tetragonal Mo5W2 [I4/mmm]; SevenNet-l3i5 (machine-learned potential); single-crystal elastic constant C44: 43.54 GPa; polycrystalline Poisson's ratio ν (Hill average): 0.409; polycrystalline P-wave velocity: 5.304 km s⁻¹; isotropic aggregate VS: 2.084 km s⁻¹; Debye temperature from elastic constants: 279.2 K
CsRbMg2SbP [P-3m1]; PET-OMat-S (machine-learned potential); single-crystal elastic constant C44: 9.88 GPa; polycrystalline Poisson's ratio ν (Hill average): 0.235; polycrystalline P-wave velocity: 3.576 km s⁻¹; isotropic aggregate VS: 2.106 km s⁻¹; Debye temperature from elastic constants: 209.8 K
FeNi4In5 [P4/mmm]; SevenNet-l3i5 (machine-learned potential); single-crystal elastic constant C44: 38.37 GPa; polycrystalline Poisson's ratio ν (Hill average): 0.422
tetragonal Al5Pt2Ta [I4/mmm]; EAM (force field) (remark: doubtful: it relaxed to a cell whose proportions differ from the given one's by over 8%); single-crystal elastic constant C44: 40.52 GPa; polycrystalline Poisson's ratio ν (Hill average): 0.391; polycrystalline P-wave velocity: 4.080 km s⁻¹; isotropic aggregate VS: 1.724 km s⁻¹; Debye temperature from elastic constants: 230.7 K
rhombohedral At3P [R-3]; PET-MAD-S 1.6+D3(BJ) (machine-learned potential) (remark: doubtful: it relaxed to a cell whose proportions differ from the given one's by over 8%); single-crystal elastic constant C44: 4.95 GPa; polycrystalline Poisson's ratio ν (Hill average): 0.213
tetragonal FeHf2Ir [P4/mmm]; MACE-MPA-0 (machine-learned potential); single-crystal elastic constant C44: 73.39 GPa; polycrystalline Poisson's ratio ν (Hill average): 0.339; polycrystalline P-wave velocity: 3.905 km s⁻¹; isotropic aggregate VS: 1.928 km s⁻¹; Debye temperature from elastic constants: 252.4 K
cubic Ru3V [Pm-3m]; PBEsol+SOC; single-crystal elastic constant C44: 199.1 GPa; polycrystalline Poisson's ratio ν (Hill average): 0.284; polycrystalline P-wave velocity: 6.792 km s⁻¹; isotropic aggregate VS: 3.728 km s⁻¹; Debye temperature from elastic constants: 522.7 K
B2 LaMg; DFT (PBEsol); single-crystal elastic constant C44: 38.47 GPa; polycrystalline Poisson's ratio ν (Hill average): 0.261
trigonal BeSe2TeZn2 [P3m1]; MACE-MPA-0 (machine-learned potential); single-crystal elastic constant C44: 24.14 GPa; polycrystalline Poisson's ratio ν (Hill average): 0.286; polycrystalline P-wave velocity: 4.457 km s⁻¹; isotropic aggregate VS: 2.438 km s⁻¹; Debye temperature from elastic constants: 282.8 K
trigonal CrCs2H6Li [P-3m1]; DFT (PBEsol); single-crystal elastic constant C44: 5.52 GPa; maximum local spin moment: 2.856 Bohr magnetons; magnetocrystalline anisotropy per atom (positive favours an easy axis over an easy plane): -0.004 meV atom⁻¹; MAE density (easy axis if positive): -0.040 MJ/m³; M_orb for the most magnetic atomic species: -0.023 Bohr magnetons; polycrystalline Poisson's ratio ν (Hill average): 0.257
tetragonal CoRu3TaTi3 [P4mm]; DFT (PBEsol); single-crystal elastic constant C44: 88.06 GPa; polycrystalline Poisson's ratio ν (Hill average): 0.312; polycrystalline P-wave velocity: 5.916 km s⁻¹; isotropic aggregate VS: 3.091 km s⁻¹; Debye temperature from elastic constants: 425.9 K
hexagonal In3Pd2PtZr3 [P-62m]; MACE-MPA-0 (machine-learned potential); single-crystal elastic constant C44: 49.22 GPa; polycrystalline Poisson's ratio ν (Hill average): 0.345; polycrystalline P-wave velocity: 4.155 km s⁻¹; isotropic aggregate VS: 2.019 km s⁻¹; Debye temperature from elastic constants: 249.4 K
trigonal GeMn2Pd3 [P-3m1], pressurized to 6 GPa; DFT (PBEsol); single-crystal elastic constant C44: 28.11 GPa; maximum local spin moment: 3.848 Bohr magnetons
tetragonal Hg2S7Zn5 [I-4m2]; SevenNet-0 (machine-learned potential); single-crystal elastic constant C44: 29.36 GPa; polycrystalline Poisson's ratio ν (Hill average): 0.336; polycrystalline P-wave velocity: 4.286 km s⁻¹; isotropic aggregate VS: 2.131 km s⁻¹; Debye temperature from elastic constants: 254.0 K
Ti2GeAs3 [P-4m2]; PET-MAD-S 1.6 (machine-learned potential); single-crystal elastic constant C44: 51.86 GPa; polycrystalline Poisson's ratio ν (Hill average): 0.251; polycrystalline P-wave velocity: 5.367 km s⁻¹; isotropic aggregate VS: 3.093 km s⁻¹; Debye temperature from elastic constants: 398.6 K
rhombohedral Cd3STe3Zn [R3m]; PET-OMat-S (machine-learned potential); single-crystal elastic constant C44: 13.33 GPa; polycrystalline Poisson's ratio ν (Hill average): 0.326; polycrystalline P-wave velocity: 3.368 km s⁻¹; isotropic aggregate VS: 1.710 km s⁻¹; Debye temperature from elastic constants: 179.8 K
Rb3K2LiAs2 [R-3m]; PET-OMat-S+D3(BJ) (machine-learned potential); single-crystal elastic constant C44: 5.06 GPa; polycrystalline Poisson's ratio ν (Hill average): 0.271; polycrystalline P-wave velocity: 2.964 km s⁻¹; isotropic aggregate VS: 1.663 km s⁻¹; Debye temperature from elastic constants: 171.6 K
rhombohedral As2BaLi4 [R-3m]; SevenNet-l3i5 (machine-learned potential); single-crystal elastic constant C44: 17.22 GPa; polycrystalline Poisson's ratio ν (Hill average): 0.179; polycrystalline P-wave velocity: 3.985 km s⁻¹; isotropic aggregate VS: 2.493 km s⁻¹; Debye temperature from elastic constants: 297.4 K
B3NP2 [P3m1]; PET-OMat-S (machine-learned potential); single-crystal elastic constant C44: 153.5 GPa; polycrystalline Poisson's ratio ν (Hill average): 0.191; Vickers hardness HV from an empirical formula: 21.96 GPa; polycrystalline P-wave velocity: 11.17 km s⁻¹; isotropic aggregate VS: 6.904 km s⁻¹; Debye temperature from elastic constants: 1058 K
rhombohedral Be2Hg3Se2Te3 [R3m]; PET-OMat-S (machine-learned potential); single-crystal elastic constant C44: 17.27 GPa; polycrystalline Poisson's ratio ν (Hill average): 0.343; polycrystalline P-wave velocity: 3.003 km s⁻¹; isotropic aggregate VS: 1.470 km s⁻¹; Debye temperature from elastic constants: 160.8 K
hexagonal BiCsGe [P6_3mc]; PET-OMat-S (machine-learned potential); single-crystal elastic constant C44: 10.70 GPa; polycrystalline Poisson's ratio ν (Hill average): 0.274; polycrystalline P-wave velocity: 2.275 km s⁻¹; isotropic aggregate VS: 1.269 km s⁻¹; Debye temperature from elastic constants: 122.5 K
tetragonal CdTa2 [I4/mmm]; DFT (PBEsol); single-crystal elastic constant C44: 92.23 GPa
rhombohedral Cu3K2RbSb2 [R-3m]; PET-MAD-S 1.6 (machine-learned potential); single-crystal elastic constant C44: 14.87 GPa; polycrystalline Poisson's ratio ν (Hill average): 0.289; polycrystalline P-wave velocity: 2.863 km s⁻¹; isotropic aggregate VS: 1.559 km s⁻¹; Debye temperature from elastic constants: 168.7 K
TiW6Al [P4/mmm]; MACE-MPA-0 (machine-learned potential); single-crystal elastic constant C44: 98.87 GPa; polycrystalline Poisson's ratio ν (Hill average): 0.345; polycrystalline P-wave velocity: 5.068 km s⁻¹; isotropic aggregate VS: 2.463 km s⁻¹; Debye temperature from elastic constants: 328.1 K
tetragonal Al8Cu4Zr [I4/mmm]; PET-OMat-S (machine-learned potential); single-crystal elastic constant C44: 41.65 GPa; polycrystalline Poisson's ratio ν (Hill average): 0.296; polycrystalline P-wave velocity: 6.068 km s⁻¹; isotropic aggregate VS: 3.264 km s⁻¹; Debye temperature from elastic constants: 441.9 K
tetragonal Ag2CdPd4Zn [P4/mmm]; PET-MAD-S 1.6 (machine-learned potential); single-crystal elastic constant C44: 70.60 GPa; polycrystalline Poisson's ratio ν (Hill average): 0.379; polycrystalline P-wave velocity: 3.959 km s⁻¹; isotropic aggregate VS: 1.747 km s⁻¹; Debye temperature from elastic constants: 233.8 K
MnZrO3 [R3c]; PET-OMat-S (machine-learned potential); single-crystal elastic constant C44: 66.69 GPa; polycrystalline Poisson's ratio ν (Hill average): 0.322; polycrystalline P-wave velocity: 6.915 km s⁻¹; isotropic aggregate VS: 3.544 km s⁻¹; Debye temperature from elastic constants: 508.7 K
tetragonal FeSiZr [P4/nmm], using the LuFeSi cell parameters; MACE-MPA-0 (machine-learned potential); single-crystal elastic constant C44: 57.12 GPa; polycrystalline Poisson's ratio ν (Hill average): 0.231; polycrystalline P-wave velocity: 4.950 km s⁻¹; isotropic aggregate VS: 2.928 km s⁻¹; Debye temperature from elastic constants: 376.1 K
tetragonal Ag7W [I4/mmm]; PET-OMat-S (machine-learned potential); single-crystal elastic constant C44: 52.96 GPa; polycrystalline Poisson's ratio ν (Hill average): 0.360; polycrystalline P-wave velocity: 3.632 km s⁻¹; isotropic aggregate VS: 1.697 km s⁻¹; Debye temperature from elastic constants: 218.9 K
rhombohedral Br12CrCs4Ge [R-3m]; MACE-MPA-0 (machine-learned potential); single-crystal elastic constant C44: 4.38 GPa; polycrystalline Poisson's ratio ν (Hill average): 0.278; polycrystalline P-wave velocity: 1.954 km s⁻¹; isotropic aggregate VS: 1.083 km s⁻¹; Debye temperature from elastic constants: 107.0 K
tetragonal CoRh4Ta5 [P4/mmm]; PET-OMat-S (machine-learned potential); single-crystal elastic constant C44: 91.32 GPa; polycrystalline Poisson's ratio ν (Hill average): 0.364; polycrystalline P-wave velocity: 4.606 km s⁻¹; isotropic aggregate VS: 2.129 km s⁻¹; Debye temperature from elastic constants: 285.9 K
HgSe [R3m], on the lattice of CdSe; DFT (PBEsol); single-crystal elastic constant C44: 10.98 GPa; polycrystalline Poisson's ratio ν (Hill average): 0.397; polycrystalline P-wave velocity: 3.041 km s⁻¹; isotropic aggregate VS: 1.257 km s⁻¹; Debye temperature from elastic constants: 139.1 K; vs observed: unstrained HgSe (F-43m): Poisson's ratio 0.361 (isotropic average of measured elastic constants); unstrained HgSe (zincblende, F-43m): Debye temperature 151 K (from elastic constants, low-temperature limit)